{"compound": "Pd₅AlI₂", "space_group": "I4/mmm, No. 139", "method": "rev-vdW-DF2", "volume [Å³ per atom]": 20.3, "experimental value": "volume 20.07 Å³/atom (diffraction)"}
{"compound": "CuZn₄PS₃", "space_group": "P3m1, No. 156", "method": "r2SCAN meta-GGA", "magnetic moment [μB per atom]": 0.00}
{"compound": "CaPtGa₂", "space_group": "Cmcm, No. 63", "method": "r2SCAN meta-GGA", "volume [Å³ per atom]": 19.0}
{"compound": "HgBr2", "space_group": "Cmc21", "method": "HSE06+D3", "calculated least direct gap [eV]": 3.47, "density [g/cm³]": 6.37, "energy above competing phases [meV/atom]": -133, "experimental value": "band gap 3.6 eV, density 6.11 g/cm³ (298 K)"}
{"compound": "CsCl-type TiRe", "method": "GGA-PBEsol", "product of λ and the phonons' mean square energy [meV²]": 176, "logarithmic mean energy of the phonons that couple [meV]": 19.7}
{"compound": "Ca2CuPBr2", "space_group": "P63/mmc", "method": "r2SCAN+rVV10 with independent particles and HSE06's gap, at 589 nm", "birefringence at 589 nm, if that lies below the direct gap": 0.447, "refractive index at 589 nm, if that lies below the direct gap": 2.58}
{"compound": "GaSiAs", "space_group": "P3m1, No. 156", "method": "r2SCAN meta-GGA", "magnetic moment [μB per atom]": 0.00}
{"compound": "Cs₂PdCl₄F", "space_group": "Amm2, No. 38", "method": "r2SCAN meta-GGA", "volume [Å³ per atom]": 31.1}